Calculated properties

TaNbP2 (space group P-6m2) (at 4 GPa) was studied in r2SCAN, where its lattice constant a equals 3.298 Å, its lattice constant c equals 6.620 Å, its density equals 8.940 g/cm³, its mean distance to the nearest neighbour equals 2.522 Å, its shortest distance from P to its first shell of neighbours equals 2.521 Å and its longest distance from P to its first shell of neighbours equals 2.525 Å. hexagonal sodium antimonide (space group P63/mmc, No. 194) ((0001) in-plane biaxial strain of +1.6%, no out-of-plane cell relaxation) was studied in PBE, where its lowest optical phonon at the zone centre (negative if imaginary) equals 48.37 cm⁻¹. Within SevenNet-0 (machine-learned potential), LaFeSi (space group I41md, No. 109) (remark: doubtful: it relaxed to a cell whose proportions differ from the given one's by over 8%) is found to have a volume of 20.3 Å³/atom. PdCo5 (space group P-6m2, No. 187) (-1.2% biaxial strain parallel to (11-20)) was studied in PBE, where its net magnetic moment equals 1.43 μB/atom. Within PBE+U, Ba2TiSnO6 (space group P4/mmm) (-1% biaxial strain in the (110) plane) is found to have a calculated smallest direct gap of 1.860 eV. Within PBE, Pt3Ni4 (space group C2/m) (spins ferromagnetic) is found to have a net magnetic moment of 0.55 μB/atom. Within r2SCAN, Pb2TiTaO6 (space group P4/mmm) is found to have a net magnetic moment of 0.08 μB/atom. ScVPSb (space group P63mc) was studied in LDA (remark: doubtful), where its density of states within about 0.2 eV of the Fermi level equals 0.342 states/eV per atom. Ba2ScTaO6 (space group Amm2, No. 38) was studied in PBE, where its calculated smallest direct gap equals 1.768 eV. When Ba2ScTaO6 (Fm-3m) is measured, the band gap is 4.66 eV (powder, diffuse reflectance). Within PBEsol, AuSn2Sb2 (space group Aea2, No. 41) (-1% biaxial strain parallel to (001)) is found to have a lattice constant a of 6.501 Å, a lattice constant b of 11.95 Å, a lattice constant c of 6.487 Å, a density of 8.938 g/cm³, a mean distance to the nearest neighbour of 2.893 Å and a shortest distance from Au to its first shell of neighbours of 2.891 Å. Within PBEsol, Cd6S2SeTe3 (space group Cm, No. 8) is found to have a calculated smallest direct gap of 0.541 eV. Within r2SCAN, rocksalt indium nitride is found to have a volume of 12.7 Å³/atom. As measured, InN (P63mc) has a volume of 15.39 Å³/atom (diffraction).